BaFBr [Pnma]
functional: DFT (PBEsol)
atomic volume: 31 Å3/atom
lab value: BaFBr (P4/nmm): volume 25.20 Å³/atom (diffraction)

SrCa₂As₂ [P3̄m1, No. 164], +2.4% biaxial strain parallel to (0001), zero out-of-plane strain
functional: HSE06 hybrid DFT
calculated bandgap: 2.1 eV

Hg₄MgZnSeTe₅ [Cm, No. 8]
functional: HSE06 hybrid DFT
atomic volume: 33 Å3/atom

post-perovskite MgGeO3 [Cmcm], +2.25% uniaxial strain along [010]
functional: r2SCAN meta-GGA
unit-cell edge length a: 2.806 angstrom
cell parameter along the b axis: 9.552 angstrom
unit-cell parameter c: 6.896 angstrom
crystallographic density Dx: 5.208 g/cc
average nearest-neighbor distance: 1.934 angstrom
minimum first-shell distance around O: 1.898 angstrom
lab value: unstrained MgGeO3 (ilmenite, R-3): density 4.97 g/cm³